Calculated properties

SC16 gallium arsenide, Se_As, 1 in every 16 substituted
functional: SevenNet-l3i5 (machine-learned potential)
ΔE_sub: -0.57 eV

Na2CS3 (C2/c), neutral C vacancy, 36-atom cell
functional: HSE06
calculated maximum bandgap in the neighbourhood of the Fermi energy: 2.015 eV
calculated HOMO-LUMO gap: 2.015 eV

MoNb5Ti2 (100) surface (I4/mmm, tetragonal), 11.4 Å thick film
functional: r²SCAN
electronic DOS in a window of about ±0.2 eV centered on the Fermi energy: 1.478 states/eV per atom

Ga3RhCa (100) surface (I4mm, tetragonal), 8.4 Å thick film
functional: PET-OMat-S (machine-learned potential)
γ_surf: 0.73 J/m²

Sc6Al2N (Fm-3m), neutral H interstitial, 36-atom cell
functional: r²SCAN
max. displacement of host atoms: 0.006 Å

Hf2Cu4Se5S (Pm, monoclinic)
functional: PBEsol
threshold energy for strong absorption (10 per micrometer): 1.563 eV
power reflection coefficient at 589 nm: 40.89 %
n at 589 nm: 3.894
optical extinction coefficient at a wavelength of 589 nm: 1.549
n at 193 nm: 1.948
optical extinction coefficient at a wavelength of 193 nm: 1.760

Al3ZnTi2 (Cmmm, orthorhombic)
functional: PET-MAD-S 1.6 (machine-learned potential)
remark: without LO-TO splitting
highest Γ-point phonon frequency: 342 cm⁻¹

SnZn6Sc6Si2 (C2/m, monoclinic)
functional: LDA
volume: 16.7 A^3/atom

Sn6Co4Y (001) surface (I-42m, tetragonal), 13.9 Å thick film
functional: PBEsol
electronic DOS in a window of about ±0.2 eV centered on the Fermi energy: 0.635 states/eV per atom

CuCo3NbTa (R3m, rhombohedral), W_Ta, 1 in every 4 substituted
functional: vdW-DF3-opt1
electronic DOS in a window of about ±0.4 eV centered on the Fermi energy: 1.347 states/eV per atom

AuCu3In (Imma), (001) surface, 12.7 Å film
functional: HSE06
remark: doubtful: it includes the strain energy of another functional's geometry
γ_surf: 1.09 J/m²

Al2Ga2PAs3 (Cm, monoclinic), B_Ga (site 1 of 3), 25% B substitution
functional: HSE06
length of lattice vector a: 10.99 Å
lattice constant b: 7.787 Å
lattice parameter c: 9.558 Å
average distance from the dopant site to its 4 nearest neighbors: 2.116 Å
volumetric strain based on volume per atom: -6.107 %

α-tin selenide (Pnma, orthorhombic), Ag_Sn, 1 in every 16 substituted
functional: r²SCAN+rVV10
length of lattice vector a: 11.48 Å
lattice constant b: 4.083 Å
lattice parameter c: 4.597 Å
average distance from the dopant site to its 3 nearest neighbors: 2.612 Å
volumetric strain based on volume per atom: -0.790 %

BiGaSr4 (001) surface (C2/c, monoclinic), 12.3 Å thick film
functional: PBEsol
γ_surf: 0.50 J/m²

RhLaGe (001) surface (C2/m, monoclinic), 20.7 Å thick film
functional: PET-OMat-S (machine-learned potential)
γ_surf: 0.60 J/m²

BiAg4Ba2As3 (P-4m2, tetragonal), Bi_As^0 (5-fold site), 30-site supercell
functional: HSE06
electronic DOS in a window of about ±0.4 eV centered on the Fermi energy: 0.234 states/eV per atom

CdSiN2 (I-42d), (110) surface, 13.5 Å film
functional: r²SCAN
γ_surf: 1.99 J/m²

wolframite-type indium tantalate, Pd_Ta, 1 in every 4 substituted
functional: MS-B86bl
remark: doubtful: it includes the strain energy of another functional's geometry
ΔE_sub: 10.05 eV

CoNbTe2 (P3m1, trigonal), 2D form, 1L
functional: LAK
calculated minimum direct energy gap: 0.506 eV

Zn4Rh2GeSi (P-6m2, hexagonal), V_Rh^0 (next to 3 Ge and 8 Zn), 32-atom supercell, referenced to the pure elements
functional: r²SCAN+SOC
formation enthalpy: 2.22 eV

SnCuRhMg (110) surface (F-43m, cubic), 11.1 Å thick film
functional: HSE06
calculated E_g: 0.00 eV

VCdO3 (100) surface (Pnma, orthorhombic), 7.1 Å thick film
functional: PBEsol
maximum atom-resolved spin moment: 0.731 μ_B

cadmium selenide (CdSe) (C2, monoclinic)
functional: PBEsol
volume: 24.9 A^3/atom
lab value: CdSe (P63mc): volume = 28.05 Å³/atom (diffraction)

AuCs5As2 (R-3m, rhombohedral), Cd_Au, 1 in every 4 substituted
functional: r²SCAN
length of lattice vector a: 6.288 Å
lattice parameter c: 28.59 Å
average distance from the dopant site to its 2 nearest neighbors: 2.525 Å
volumetric strain based on volume per atom: 1.359 %